r²SCAN+rVV10 run on laurionite-type Ba(OH)I finished: maximum phonon wavenumber = 3762 cm^-1, maximum longitudinal phonon frequency at the Gamma point = 3762 cm^-1, DOS-weighted average phonon frequency ωav = 498 cm^-1, Debye temp. (from avg. phonon frequency) = 956 K, max. phononic bandgap width = 3204 cm^-1, ZPVE = 92.6 meV atom⁻¹
r²SCAN+rVV10 run on triclinic AsO2 (#2) finished: average phonon frequency of the As atoms = 276 cm^-1, average phonon frequency of the O atoms = 479 cm^-1
r²SCAN+rVV10 run on trigonal SnB2O3F2 (#157), at 600 K finished: lattice thermal conductivity = 5.6 W m-1 K-1, κL (isotopically pure) = 5.7 W m-1 K-1, κL at 100 nm grain size = 4.2 W m-1 K-1, phonon thermal diffusivity Dph = 1.6 mm²/s, isochoric heat capacity per unit volume = 3.42 MJ/(m³ K), heat-capacity-weighted anharmonic phonon linewidth as a percentage of frequency = 2.4
HSE06 + spin-orbit coupling run on rhombohedral ordered Cd0.5Zn0.5Se (#160), p-type transport finished: thermoelectric power (TEP) at room temperature with doping of 1e+18 per cubic centimetre = 421 uV/K, thermoelectric power (TEP) at room temperature with doping of 1e+19 per cubic centimetre = 236 uV/K, thermoelectric power (TEP) at room temperature with doping of 1e+20 per cubic centimetre = 115 uV/K, thermoelectric power (TEP) at room temperature with doping of 1e+21 per cubic centimetre = 42 uV/K
HSE06 + spin-orbit coupling run on monoclinic calcium zirconium oxide (CaZr4O9) (#12), p-type transport finished: largest ratio of power factor to scattering time at room temperature = 2.1 ×10¹⁰ W/(m K² s), largest ratio of power factor to scattering time at 600 K = 6.6 ×10¹⁰ W/(m K² s), largest ratio of power factor to scattering time at 900 K = 9.8 ×10¹⁰ W/(m K² s)
r²SCAN + spin-orbit coupling run on monoclinic InSb2Se (#12) (remark: The undoped crystal's own electrons and holes change the coefficient by 10 μV/K or more up to 10¹⁹ per cm³ at 300 K, up to 10²⁰ at 600 K and up to 10²⁰ at 900 K, and the second set's often at heavier doping and lower temperature too. Those values hang on the overlap, and on giving electrons and holes the same relaxation time. r2SCAN can close a real gap. HSE06 gives these bands a gap of 0.17 eV) finished: ni(300 K) = 8.7e+18 cm⁻³, ni(600 K) = 2.8e+19 cm⁻³, ni(900 K) = 6.5e+19 cm⁻³
DFT (r2SCAN) run on rhombohedral magnesium indium tin oxide (MgIn2SnO6) (#146) finished: maximum e33 over all directions = 0.86 C/m2, longitudinal piezoelectric d constant maximised over direction = 3.9 pC/N, largest piezoelectric shear constant d = 3.6 pC/N, hydrostatic d coefficient magnitude = 3.5 pC/N, largest longitudinal piezoelectric voltage constant = 32.8 mV m/N, maximum k_t² = 2.7 %
r²SCAN+rVV10 run on cubic calcium phosphide (Ca3P2) (#206) finished: maximum phonon wavenumber = 341 cm^-1, maximum longitudinal phonon frequency at the Gamma point = 341 cm^-1, DOS-weighted average phonon frequency ωav = 195 cm^-1, Debye temp. (from avg. phonon frequency) = 375 K, max. phononic bandgap width = 0 cm^-1, ZPVE = 36.3 meV atom⁻¹
r²SCAN+U run on rhombohedral magnesium iron niobium oxide (Mg2FeNbO6) (#146) finished: heat capacity per unit mass at constant volume and 298 K = 0.637 J/g·K
r²SCAN+U run on tetragonal chromium tantalum oxide (CrTaO4) (#109), at 300 K finished: upper cut-off frequency enclosing 50% of the integrated spectral thermal conductivity κ(ω) for 100 nm grains = 104 cm^-1, upper cut-off frequency enclosing 90% of the integrated spectral thermal conductivity κ(ω) for 100 nm grains = 294 cm^-1
r²SCAN+U run on monoclinic SrFe2(SO3)4 (#10), at 300 K finished: median mean free path of heat-carrying phonons = 25 nm, median group speed of heat-conducting phonon modes = 3.0 km/s, median relaxation time of heat-carrying phonons = 7.9 ps
HSE06 + spin-orbit coupling run on Ag5BiSe4 (Immm), holes finished: largest ratio of power factor to scattering time at room temperature = 27 ×10¹⁰ W/(m K² s), largest ratio of power factor to scattering time at 600 K = 50 ×10¹⁰ W/(m K² s), largest ratio of power factor to scattering time at 900 K = 63 ×10¹⁰ W/(m K² s)
r²SCAN+rVV10 run on trigonal MnPS3 (#162), at 300 K finished: κ_lat (a axis) = 6.5 W m-1 K-1, κph ∥ b = 6.5 W m-1 K-1, lattice thermal conductivity along the c axis = 1.7 W m-1 K-1 [experiment: MnPS3 (C2/m): thermal conductivity = 6.3 W/(m K) (single crystal, in the basal plane, 300 K, time-resolved magneto-optical Kerr effect), thermal conductivity = 1.1 W/(m K) (single crystal, along c, 300 K, time-resolved magneto-optical Kerr effect)]
PBEsol + spin-orbit coupling run on LaIrGe (I41md) finished: electron–phonon coupling constant λ = 0.48, proportion of the total e-ph coupling strength λ carried by the three lowest-lying branches = 40 %, Tc = 0.48 K, superconducting critical temperature Tc (anisotropic calculation) = 0.46 K, superconducting transition temperature from the McMillan formula = 0.56 K, Allen–Dynes Tc = 0.57 K [experiment: superconducting temperature = 1.64 K (tI12 (LaPtSi))]
r²SCAN and r²SCAN+rVV10 run on orthorhombic Bi2SeS2 (#71) (remark: has imaginary modes) finished: high-frequency dielectric constant ε∞ = 14.7, refraction index = 3.83, birefringence = 0.537, R (below Eg) = 0.344, optical polarizability = 28.8 Å³ per formula unit, ωLO,max = 263 cm^-1
r²SCAN+U run on orthorhombic vanadium oxide (VO2) (#61), at 300 K (remark: These force constants put the top of the spectrum at 813 cm⁻¹, where frozen waves give 856, so the fit is doubtful) finished: lattice thermal conductivity = 13 W m-1 K-1, κL (isotopically pure) = 13 W m-1 K-1, κL at 100 nm grain size = 8.5 W m-1 K-1, phonon thermal diffusivity Dph = 4.3 mm²/s, isochoric heat capacity per unit volume = 2.96 MJ/(m³ K), heat-capacity-weighted anharmonic phonon linewidth as a percentage of frequency = 1.4 [experiment: VO2 (P21/c): thermal conductivity = 3.5 W/(m K) (polycrystal, 99% dense, 295 K, laser flash)]